Simulation summary

ScMo2O6 [#4] by r2SCAN+U shifted to the HSE06 gap => refractive index n (λ → ∞) 2.67, electronic dielectric constant 7.11, index of refraction at 589 nm 2.73, long-wavelength birefringence 0.170, birefringence at 589 nm 0.448, direct optical absorption onset E_onset at 1 μm⁻¹ 1.29 eV
Y6Se5S [#12] by r2SCAN meta-GGA => Y 4d contribution to N(E_F) in states per eV per Y atom 0.50, Se 4p contribution to N(E_F) in states per eV per Se atom 0.047, S 3p contribution to N(E_F) in states per eV per S atom 0.023
HgMnBr4 [#166] by r2SCAN+U+rVV10 => total magnetic moment per atom 0.83 μB per atom
NiCu2Au4 [#139] by r2SCAN meta-GGA => electronic DOS at the Fermi energy 0.39 per eV per atom
KLu(C2O4)2·4H2O [#88] by r2SCAN+rVV10 => ∂E_g/∂p -15.2 meV/GPa, calculated derivative of the band gap with respect to ln V 0.54 eV, calculated volume deformation potential of the minimum direct band gap 0.58 eV, B 35.5 GPa
Pd2ZrTe4 [#63] by r2SCAN meta-GGA => unscreened plasma frequency 1.85 eV, rms band velocity at the Fermi level 3.55 ×10⁵ m/s, ρλ 54.7 ×10⁻¹⁶ Ω m², smallest intraband plasma frequency 1.57 eV, ω_p,max 2.18 eV, product of bulk resistivity and mean free path (ρ_0λ) along the optimal axis 38.4 ×10⁻¹⁶ Ω m²
Cu2CdGeTeS3 [Cm] by r2SCAN meta-GGA => effective mass of electrons at an angle of 3° to the normal of the ab plane 0.12 m0, b-axis electron effective mass 0.14 m0, effective electron mass at 3° to the a direction 0.15 m0
Li2Ba2SbAs [#187] by r2SCAN+rVV10 => electron effective mass 0.42 m0
C13H15NO3 [#2] by r2SCAN+rVV10 => elastic tensor component C45 0.9 GPa, elastic tensor component C46 -2.7 GPa, elastic tensor component C56 -3.1 GPa
BiMg2AlO6 [#146] by r2SCAN shifted to the HSE06 gap => n_⊥c (λ = 589 nm) 2.11, index of refraction for c-polarized light (589 nm) 2.10
Cs4AgI2Cl [#10] by r2SCAN+rVV10 shifted to the HSE06 gap => refractive index n (λ → ∞) 1.83, electronic dielectric constant 3.34, index of refraction at 589 nm 1.98, long-wavelength birefringence 0.011, birefringence at 589 nm 0.061, direct optical absorption onset E_onset at 1 μm⁻¹ 2.67 eV
AuInGeS3 [#63] by r2SCAN meta-GGA => ΔE(VB1–VB2) 0.26 eV
K3Ho2YSe6 [#12] by HSE06 hybrid DFT (remark: 4f levels left out) => calculated band-gap energy 2.74 eV
Na3AmV2O8 [P21/c] by r2SCAN meta-GGA => mean atoms-in-molecules (AIM) basin volume for Na 8.8 Å3, mean atoms-in-molecules (AIM) basin volume for Am 17.9 Å3, mean atoms-in-molecules (AIM) basin volume for V 7.6 Å3, mean atoms-in-molecules (AIM) basin volume for O 17.1 Å3
SrCaTe2 [#194] by r2SCAN+rVV10 shifted to the HSE06 gap => calculated E_onset − E_g 0.76 eV, direct optical absorption onset E_onset at 10 μm⁻¹ 3.30 eV, linear absorption coefficient (direct transitions, 589 nm) 0.00 per μm, maximum theoretical PV efficiency for a 0.5-micrometer-thick absorber (direct absorption only) 3.7 %
Ga4As3P [P-43m] by r2SCAN meta-GGA => ΔE(VB1–VB2) 0.00 eV
C16H10N4 [C2] by r2SCAN+rVV10 => elastic tensor component C11 31.4 GPa, elastic tensor component C12 10.0 GPa, elastic tensor component C13 9.9 GPa, elastic tensor component C22 16.7 GPa, elastic tensor component C23 10.8 GPa, elastic tensor component C33 29.2 GPa
RbCuTe [#12] by r2SCAN+rVV10 => volume 31.4 A^3/atom
CaCo2As2 [#139] by r2SCAN meta-GGA => unscreened plasma frequency 4.23 eV, rms band velocity at the Fermi level 5.06 ×10⁵ m/s, ρλ 14.7 ×10⁻¹⁶ Ω m², smallest intraband plasma frequency 3.92 eV, ω_p,max 4.78 eV, product of bulk resistivity and mean free path (ρ_0λ) along the optimal axis 12.5 ×10⁻¹⁶ Ω m²; vs experimental value: plasma energy 3.22 eV (single crystal, in the basal plane, 300 K, ab-plane reflectance)
V5Cr4Ga [#123] by r2SCAN meta-GGA => elastic tensor component C11 238 GPa, elastic tensor component C12 48.2 GPa, elastic tensor component C13 77.3 GPa, elastic tensor component C33 238 GPa, elastic tensor component C44 38.2 GPa, elastic tensor component C66 70.8 GPa
V3FeRh2 [#65] by r2SCAN meta-GGA => maximum spin moment within an atomic sphere 2.17 μ_B
C16H26B2N2O8 [#1] by r2SCAN+rVV10 => C 2p orbital occupancy per atom 2.8, C 2p-band center vs. VBM (occupied states) -4.22 eV, H 1s orbital occupancy per atom 0.6, H 1s-band center vs. VBM (occupied states) -5.30 eV, B 2p orbital occupancy per atom 1.3, B 2p-band center vs. VBM (occupied states) -4.10 eV
Hf6RuGa2 [#189] by r2SCAN meta-GGA => Hf 5d orbital occupancy per atom 3.0, centre of gravity of the occupied Hf 5d states with respect to the Fermi energy -1.76 eV, Ru 4d orbital occupancy per atom 7.3, centre of gravity of the occupied Ru 4d states with respect to the Fermi energy -2.86 eV, Ga 4s orbital occupancy per atom 1.1, centre of gravity of the occupied Ga 4s states with respect to the Fermi energy -6.56 eV
RbKMnCl6 [#149] by r2SCAN+U+rVV10 => E_above_hull 128 meV atom⁻¹, density 2.30 g/cm3
MgZnSi2P4 [#82] by r2SCAN shifted to the HSE06 gap => n_⊥c (λ = 589 nm) 3.16, index of refraction for c-polarized light (589 nm) 3.18
Y2Ag3ZnAl4 [#115] by r2SCAN meta-GGA => absorptive part of the interband relative permittivity at 3 eV 12, absorptive part of the interband relative permittivity at 5 eV 6.3
Ca2MgRhO6 [#14] by r2SCAN meta-GGA => K/μ 1.90, compressional wave velocity 7.46 km s⁻¹, transverse speed of sound 4.15 km s⁻¹, average sound velocity 4.62 km s⁻¹, Θ_D 612 K, κ_L,min 1.7 W/m-K
LaY2PuS4 [#10] by r2SCAN meta-GGA => total magnetic moment per atom 0.00 μB per atom
MgIr2Si [Fm-3m] by r2SCAN meta-GGA => electronic DOS at the Fermi energy 0.20 per eV per atom
Sc4GaC2Sb [#187] by r2SCAN meta-GGA => absorptive part of the interband relative permittivity at 3 eV 7.3, absorptive part of the interband relative permittivity at 5 eV 8.2
NaTlMg2F6 [#123] by r2SCAN meta-GGA => r2SCAN-calculated gap in the absence of spin-orbit effects 5.02 eV
C2H6Cl3O2Ta [#2] by r2SCAN+rVV10 => ΔE(VB1–VB2) 0.01 eV